Simulation summary

NaRb3H4 (Pmmm) was studied in PBE, where its calculated min. direct gap equals 2.384 eV.
VNiPb₂O₆ (No. 12) was studied in r2SCAN, where its maximum site-projected spin moment equals 1.660 Bohr magnetons.
Within PET-OMAD-S (machine-learned potential), Sc₃HfN₄ (No. 221) is found to have a formation enthalpy of -2.13 eV atom⁻¹.
Experimentally, unstrained PbTiO3 (I4/m) has a volume of 14.65 Å³/atom (293 K, diffraction). PX-phase lead titanate (-0.75% (110) biaxial strain) was studied in PBE, where its cell volume per atom equals 15.1 Å³/atom.
Mo2PtAg (Pmm2) was studied in PET-OMat-S (machine-learned potential), where its lowest optical phonon frequency at Γ (imaginary shown as negative) equals 63.53 cm^-1.
Within r2SCAN, In₂Sc₂YN₅ (No. 44) (ε_biax = +2% in the (001) plane, all other strains zero) is found to have a mean distance to the closest neighbouring atom of 2.310 Å, a shortest Sc–X distance (X in the first shell) of 2.287 Å and a maximum first-shell bond length around scandium of 2.388 Å.
Within PBE, ordered InP₀.₇₅As₀.₂₅ (No. 38) is found to have a lattice parameter a of 4.252 Å, a unit-cell parameter b of 8.507 Å, a lattice parameter c of 12.03 Å, a ρ_calc of 4.786 g cm⁻³ and a mean distance to the closest neighbouring atom of 2.592 Å.
IrRuNa₄O₆ (No. 5) was studied in PBEsol, where its formation enthalpy equals -1.31 eV atom⁻¹.
Within PBE, CdSn₂S₃ (No. 164) is found to have a formation enthalpy of -0.44 eV atom⁻¹.
Within TASK, ScSi₂NbO₈ (No. 119) is found to have a mh* (harmonic average over directions) of 2.647 m₀.
Au3Al (Pm-3m) was studied in PBEsol, where its density of states N(E) averaged over approximately EF ± 0.2 eV equals 0.323 states/eV per atom, its Fermi velocity averaged over the Fermi surface equals 10.84 10⁵ m/s, its G_Hill equals 25.96 GPa, its Hill-averaged Young's modulus equals 73.90 GPa, its elastic stiffness constant C11 equals 184.3 GPa and its elastic stiffness constant C12 equals 149.5 GPa.
ordered Zr₀.₂Ti₀.₈N (No. 166) was studied in GFN1-xTB (tight binding), where its cell volume per atom equals 9.3 Å³/atom.
ordered PbS₀.₅Se₀.₅ (No. 2) was studied in PBEsol (remark: doubtful: it relaxed to a cell whose proportions differ from the given one's by over 8%), where its formation enthalpy equals -0.54 eV atom⁻¹.
Within PBEsol, SrEuNF (No. 160) (remark: doubtful) is found to have a density of states N(E) averaged over approximately EF ± 0.2 eV of 0.644 states/eV per atom and a degree of spin polarisation around EF of 85.54 %.
HfTiC (R3m) (-0.5% biaxial strain in the (0001) plane) was studied in PBE, where its lattice parameter a equals 3.183 Å, its lattice parameter c equals 15.11 Å, its ρ_calc equals 8.960 g cm⁻³, its mean distance to the closest neighbouring atom equals 2.171 Å, its shortest Hf–X distance (X in the first shell) equals 2.268 Å and its maximum first-shell bond length around hafnium equals 2.268 Å.
SrLi₄Se₂I₂ (No. 123) (ε_[110] = +2%, uniaxial) was studied in PBEsol, where its calculated min. direct gap equals 2.041 eV.
A sheet of GeSe (+2.25% biaxial strain in its plane) was studied in HSEsol, where its calculated bandgap equals 1.10 eV.
Experiment gives unstrained ZnTe (F-43m) a band gap of 2.26 eV. Within GW (G0W0@PBE), zinc telluride (ZnTe) (ε_[110] = +3%, uniaxial) is found to have a calculated min. direct gap of 1.587 eV.
chromium nitride (CrN) (No. 139) (+1.2% (001) biaxial strain) was studied in PBEsol (remark: doubtful), where its density of states N(E) averaged over approximately EF ± 0.4 eV equals 0.618 states/eV per atom.
Within rev-vdW-DF2, BeCdH₂F₂ (No. 65) is found to have a formation enthalpy of -1.24 eV atom⁻¹.
ordered Cd₀.₅Hg₀.₅Te (No. 156) (-1% (0001) biaxial strain) was studied in PBEsol (remark: without LO-TO splitting), where its highest optical phonon frequency at Γ equals 147 cm^-1.
ordered PbS₀.₅Se₀.₂₅Te₀.₂₅ (No. 6) was studied in rev-vdW-DF2, where its calculated bandgap equals 0.43 eV.
As measured, ZrO2 (P42/nmc) has a band gap of 5.8 eV (tetragonal). zirconia (ZrO₂) (No. 137) was studied in LDA, where its calculated bandgap equals 3.90 eV.
Within LDA, CuNiCo₂ (No. 139) is found to have a net magnetization of 0.96 Bohr magnetons per atom.
Within PBEsol, W4Ti (R-3m) is found to have a density of states N(E) averaged over approximately EF ± 0.2 eV of 0.434 states/eV per atom.
Within PET-OMat-S (machine-learned potential), mawbyite (H₂PbFe₂As₂O₁₀) (-1% (100) biaxial strain) is found to have an E(ε) − E(0) of 1.274 meV/atom and an average in-plane normal stress (+ tensile, − compressive) of -1.725 GPa.
Mg5LaY4 (P4/mmm) was studied in PET-OMAD-S (machine-learned potential), where its bulk modulus K equals 39 GPa.
Within PBEsol, Si₃C (No. 115) (ε_biax = +3.6% in the (001) plane, all other strains zero) is found to have a density of states N(E) averaged over approximately EF ± 0.2 eV of 0.093 states/eV per atom, an E(ε) − E(0) of 31.56 meV/atom and an average in-plane normal stress (+ tensile, − compressive) of 9.051 GPa.
When unstrained Co3S4 (Fd-3m) is measured, the volume is 14.84 Å³/atom (diffraction). Within r2SCAN, tricobalt tetrasulfide (Co₃S₄) (No. 227) (+2.25% (001) biaxial strain) is found to have a cell volume per atom of 14.4 Å³/atom.
In experiments on unstrained CrCo2Al (L2_1, Fm-3m), the band gap is 0 eV (metallic, no gap). Within PBE, CrCo2Al (Fm-3m) (+2.4% biaxial strain in the (001) plane) is found to have a calculated bandgap of 0.00 eV.
Mn₂La₂O₇ (No. 227) was studied in LDA+U, where its CBM effective mass equals 0.89 m₀.
Within PBEsol, Zr₂NbGeO₈ (No. 115) is found to have a formation enthalpy of -2.74 eV atom⁻¹.